formula	symmetry	system	functional	remark	result	experimental value
ordered MoS0.25Se1.75	P3m1	(0001)-plane biaxial strain: -0.5%	PBE+D3(BJ)	-	mean electron mass 0.57 m_e	-
ordered Mg0.5Cd0.5S0.5Se0.5	Pmm2	ε_[010] = -1%, uniaxial	HSE06@PBE	-	computed smallest direct gap 2.579 eV	-
ordered CdTe0.5Se0.5	P-4m2	(001)-plane biaxial strain: -4.5%	GGA-PBE	-	computed band gap 0.31 eV	-
Ru3IrO8	Cmmm	(010)-plane biaxial strain: +2%	LAK	-	volume 11.2 Å³/atom	-
ZrMoN2	P-6m2	-	GGA-PBE	-	density of states within about 0.2 eV of the Fermi level 0.514 states/eV per atom; mean Fermi velocity 2.617 10⁵ m/s	-
magnesium niobate	P2/c	-	GGA-PBE	doubtful: it includes the strain energy of another functional's geometry	energy of formation -2.63 eV/atom	MgNb2O6 (Pbcn): formation enthalpy = -2576 kJ/mol (powder, DSC heat of reaction of MgO with Nb2O5)
Zn3PbSSe2Te	Pm	-	GGA-PBE	-	density 5.418 g/cm³; mean distance to the nearest neighbour 2.517 Å; lattice constant a 7.102 Å; lattice constant b 4.063 Å; lattice constant c 7.684 Å; β of the conventional cell 94.79 °	-
Bi2ScAlO6	P4/mmm	-	MACE-MPA-0 (machine-learned potential)	-	volume 12.4 Å³/atom	-